Formula	Symmetry	System	Method	Remark	Result	experiment
strontium niobium oxide Sr2NbO4	I4/mmm	neutral Nb-site vacancy (V_Nb), calculated in a cell of 35 atoms	DFT (PBEsol)	-	DOS within ~0.4 eV of EF 0.000 states/eV per atom	-
rubidium lanthanum sulfide RbLaS2	R-3m	neutral S-site vacancy (V_S), calculated in a cell of 28 atoms	r2SCAN0	-	calculated max. energy gap near EF 3.436 eV; net spin magnetic moment per cell 0.000 μB; largest on-site spin moment 0.000 μB	RbLaS2 (R-3m): band gap 3.84 eV (doped, band edge in photoluminescence excitation)
ZnSe	P42/mnm	(101) surface, 10.4 Å film	DFT-LDA	-	electron affinity 3.83 eV	ZnSe (F-43m): electron affinity 4.09 eV (300 K)
scandium zirconium oxide ScZr3O	R-3m	Hf on the Zr site (Hf_Zr), on 1 of 21 sublattice sites	HSE06 hybrid DFT	doubtful: it includes the strain energy of another functional's geometry	substitution energy E_sub 0.18 eV	-
intermetallic NbNi2	Cmcm	(1 1 0) facet, slab thickness = 7.7 Å	DFT (PBEsol)	-	⟨dNN⟩ 2.397 angstrom; extent of the slab's atomic coordinates along the surface normal 6.468 angstrom; shortest interatomic distance d_min 2.323 angstrom	-
thallium indium chloride TlInCl6	C2	-	vdW-DF-C09	-	G_Hill 8.60 GPa; modulus of elasticity (Hill average) 22.29 GPa; maximum zone-centre vibrational frequency of the computational cell 267.8 cm^-1; VRH Poisson's ratio 0.295	-
intermetallic InGa4Bi	P6/mmm	(11-20) facet, slab thickness = 9.5 Å	r2SCAN meta-GGA	doubtful	DOS within ~0.2 eV of EF 0.349 states/eV per atom	-
Cs2OsO2F4	C2/m	neutral O-site vacancy (V_O), 36-atom supercell, referenced to the pure elements	DFT (PBEsol)	-	defect formation enthalpy ΔHf 3.65 eV	-